{"formula": "SrPd2Ge4 (strontium palladium germanide)", "sg": "C2/m", "xc": "r2SCAN meta-GGA", "formation enthalpy [eV per atom]": -0.41}
{"formula": "CaCu5-type Fe5Gd", "xc": "r2SCAN meta-GGA", "average volume per atom [Å^3/atom]": 15.1, "experiment": "volume = 14.36 Å³/atom (diffraction)"}
{"formula": "Hf6CrMn3Ga2N2", "sg": "R-3m", "case": "element: N, hole: whole", "xc": "r2SCAN, with a whole hole", "remark": "may be 1 to 2 eV off in a magnet with no gap", "N K-edge E0 (first inflection, FCH) [eV]": 397.0, "energy of the first absorption maximum at the nitrogen K edge in the full-core-hole (FCH) approximation [eV]": 402.3, "energy of the strongest N K-edge peak (full core hole) [eV]": 402.3}
{"formula": "VNbSrNaO6", "sg": "Fdd2", "xc": "r2SCAN meta-GGA", "calculated smallest direct gap [eV]": 0.47}
{"formula": "Sc-Ag-Sn compound ScAg2Sn", "sg": "P4/nmm", "xc": "r2SCAN meta-GGA", "formation enthalpy [eV per atom]": -0.35}
{"formula": "SrMn2PtTe6 (strontium manganese platinum telluride)", "sg": "P1", "xc": "r2SCAN meta-GGA", "largest atom-resolved magnetic moment [μ_B]": 4.38, "Js [T]": 0.00, "absolute spin polarisation at the Fermi level [%]": 0.00, "ferromagnetic stabilization energy relative to the lowest competing magnetic order [meV per magnetic atom]": -95}
{"formula": "tetratitanium heptoxide", "sg": "P1", "xc": "r2SCAN+U", "remark": "not an altermagnet", "spin polarisation of the current along its most favourable direction [%]": 0.00, "maximum altermagnetic spin splitting [eV]": 0.00, "average AM spin splitting [eV]": 0.000}
{"formula": "ordered Ge0.5Si0.5O2", "sg": "I-4", "xc": "r2SCAN meta-GGA", "density ρ [g/cm³]": 2.98, "decomposition energy (negative if stable) [meV/atom]": 50, "cohesive energy [eV per atom]": 5.69}
{"formula": "Ru2Pd3Sb5 (ruthenium palladium antimonide)", "sg": "P-1", "xc": "r2SCAN+rVV10", "magnetic moment per atom [Bohr magnetons per atom]": 0.00}
{"formula": "Zn3InGaN4 (zinc indium gallium nitride)", "sg": "P1", "xc": "r2SCAN meta-GGA", "calculated smallest direct gap [eV]": 0.31}
{"formula": "CoSbO3", "sg": "P21/c", "xc": "r2SCAN+U+rVV10", "average volume per atom [Å^3/atom]": 12.3}
{"formula": "BiSc3O6", "sg": "P21/c", "xc": "r2SCAN+rVV10", "formation enthalpy [eV per atom]": -3.22}
{"formula": "LiZnScN2 (lithium zinc scandium nitride)", "sg": "P3m1", "xc": "diffusion Monte Carlo on cohesion (with LDA's fixed nodes)", "DMC atomization energy per atom [eV per atom]": 4.24}
{"formula": "MgCu2As2 (magnesium copper arsenide)", "sg": "P-3m1", "xc": "r2SCAN+rVV10", "density ρ [g/cm³]": 5.83, "decomposition energy (negative if stable) [meV/atom]": 83, "cohesive energy [eV per atom]": 3.43, "density of states at the Fermi level [per eV per atom]": 0.41}
{"formula": "Cr-Ag compound CrAg", "sg": "P4/mmm", "xc": "r2SCAN meta-GGA", "density ρ [g/cm³]": 8.15, "decomposition energy (negative if stable) [meV/atom]": 197, "cohesive energy [eV per atom]": 2.98, "density of states at the Fermi level [per eV per atom]": 0.18}
{"formula": "Ni2Mo3O8", "sg": "P63mc", "case": "(11-24) surface", "xc": "r2SCAN meta-GGA", "remark": "may be polar", "surface energy per unit area [J m-2]": 1.51}
{"formula": "Y3ThH6 (yttrium thorium hydride)", "sg": "R-3m", "xc": "r2SCANh", "remark": "the crystal is unstable", "ΔE for H2 release [eV per molecule]": 2.33}
{"formula": "TiSi2N4", "sg": "P-3m1", "xc": "r2SCAN meta-GGA", "average volume per atom [Å^3/atom]": 10.4}
{"formula": "Fe4Mo3O14", "sg": "I-42m", "xc": "r2SCAN+U", "density ρ [g/cm³]": 5.24, "decomposition energy (negative if stable) [meV/atom]": 56}
{"formula": "NbMnB (niobium manganese boride)", "sg": "P-62m", "xc": "PBEsol+DMFT at 600 K with a fixed double counting", "magnetic-ion share of the DMFT DOS at the gap edge where that share is smaller (0 if gapless or if a wide band sets the gap) [%]": 0.00}
{"formula": "CSb3", "sg": "C2/m", "xc": "r2SCAN+rVV10", "average volume per atom [Å^3/atom]": 26.3}
{"formula": "GeMoO4", "sg": "P-1", "xc": "r2SCAN meta-GGA", "largest atom-resolved magnetic moment [μ_B]": 0.32, "Js [T]": 0.00, "ferromagnetic stabilization energy relative to the lowest competing magnetic order [meV per magnetic atom]": -5}
{"formula": "AgMg2P2O8", "sg": "P21/c", "xc": "r2SCAN meta-GGA", "bulk modulus B [GPa]": 87}
{"formula": "Y2ZnNiSe5 (yttrium zinc nickel selenide)", "sg": "R3m", "xc": "r2SCAN+rVV10", "magnetic moment per atom [Bohr magnetons per atom]": 0.01}